{"formula": "Fe-Co-Pt compound Fe5CoPt2", "sg": "I4/mmm", "xc": "r²SCAN", "interband ε2 at 0.5 eV": 69, "interband ε2 at 0.75 eV": 44, "interband ε2 at 1 eV": 28, "interband ε2 at 1.25 eV": 24, "interband ε2 at 1.5 eV": 21, "interband ε2 at 2 eV": 19}
{"formula": "yttrium platinum germanide YPt5Ge2", "sg": "Immm", "xc": "r²SCAN", "worst-axis ρ0λ [×10⁻¹⁶ Ω m²]": 22.7}
{"formula": "Ca3(SeO3)2I2", "sg": "C2/c", "xc": "r²SCAN", "mean atomic volume [Å³/atom]": 19.2}
{"formula": "BiUTe", "sg": "P4/nmm", "xc": "r2SCAN+rVV10", "bulk modulus K [GPa]": 61}
{"formula": "Au-Ga-Sn compound Au4GaSn", "sg": "Cmc2_1", "xc": "r²SCAN", "5s-projected electron count per Sn site in the occupied bands": 1.7, "occupied Sn 5s band center relative to the Fermi level [eV]": -6.97, "5p-projected electron count per Sn site in the occupied bands": 2.6, "occupied Sn 5p band center relative to the Fermi level [eV]": -3.76}
{"formula": "rubidium lithium vanadium iodide Rb2LiVI6", "sg": "C2/m", "xc": "r2SCAN+U+rVV10", "calculated energy gap [eV]": 0.83}
{"formula": "calcium titanium sulfide", "sg": "P1", "xc": "r²SCAN", "elastic constant C44 [GPa]": 12.4, "elastic constant C55 [GPa]": 10.6, "elastic constant C66 [GPa]": 23.2, "elastic constant C14 [GPa]": -1.5, "elastic constant C15 [GPa]": 3.5, "elastic constant C16 [GPa]": 7.6}
{"formula": "nickel gallium chromium selenide NiGaCr4Se8", "sg": "F-43m", "xc": "r²SCAN", "barycentre of the filled part of the Cr 3d band referenced to the valence band edge Ev [eV]": -2.52, "4p-projected electron count per Se site in the occupied bands": 4.6, "barycentre of the filled part of the Se 4p band referenced to the valence band edge Ev [eV]": -3.49}
{"formula": "In4Te3", "sg": "Pnnm", "experimental value": "band gap = 0.48 eV", "xc": "HSE06", "calculated lowest direct bandgap [eV]": 0.48, "calculated band gap including spin-orbit coupling [eV]": 0.44, "calculated lowest direct bandgap including spin-orbit interaction [eV]": 0.44}
{"formula": "AlB2-type U2Ti", "xc": "r²SCAN", "interband ε2 at 0.5 eV": 138, "interband ε2 at 0.75 eV": 111, "interband ε2 at 1 eV": 77, "interband ε2 at 1.25 eV": 63, "interband ε2 at 1.5 eV": 61, "interband ε2 at 2 eV": 43}
{"formula": "thallium nickel sulfide TlNi2S3", "sg": "R-3m", "xc": "r²SCAN", "formation energy [eV/atom]": -0.49}
{"formula": "Ag6Si2O7", "sg": "C2/m", "xc": "r2SCAN + spin-orbit coupling", "spin-orbit-induced spin splitting in the valence band [meV]": 0.00, "k-linear spin-splitting coefficient of the valence band [eV Å]": 0.00, "spin-orbit-induced spin splitting in the conduction band [meV]": 0.00, "spin-splitting coefficient αCB [eV Å]": 0.00}
{"formula": "La-Rh-Pt-Ga compound LaRhPt2Ga4", "sg": "R-3m", "xc": "r²SCAN", "La 5d projected DOS at the Fermi level (states/eV per La atom)": 0.43, "La 4f projected DOS at the Fermi level (states/eV per La atom)": 0.12, "Rh 4d projected DOS at the Fermi level (states/eV per Rh atom)": 0.39, "Pt 5d projected DOS at the Fermi level (states/eV per Pt atom)": 0.22, "Ga 4s projected DOS at the Fermi level (states/eV per Ga atom)": 0.054, "Ga 4p projected DOS at the Fermi level (states/eV per Ga atom)": 0.20}
{"formula": "zirconium nickel silicide Zr2NiSi2", "sg": "C2/m", "xc": "r²SCAN", "Ni–Si nearest-neighbor distance [Å]": 2.27, "Zr–Si nearest-neighbor distance [Å]": 2.71}
{"formula": "GdH2Cl", "sg": "R-3m", "xc": "r2SCAN+rVV10 shifted to the HSE06 gap", "calculated energy difference ΔE (absorption onset minus band gap) [eV]": 0.37, "photon energy hν at the 10 per micron onset of direct absorption [eV]": 3.39, "α_dir(589 nm) [per μm]": 0.00, "ideal solar cell efficiency for a 0.5 μm thick absorber with direct absorption only [%]": 4.7}
{"formula": "europium scandium germanide EuScGe", "sg": "I4/mmm", "xc": "r²SCAN", "principal component of the electric field gradient at the europium site [×10²¹ V/m²]": -1.90, "Eu quadrupolar asymmetry parameter ηQ": 0.00, "abs(CQ) for Eu [MHz]": 41.4, "highest pure quadrupole resonance frequency of europium [MHz]": 12.4, "principal component of the electric field gradient at the scandium site [×10²¹ V/m²]": 3.25, "Sc quadrupolar asymmetry parameter ηQ": 0.13}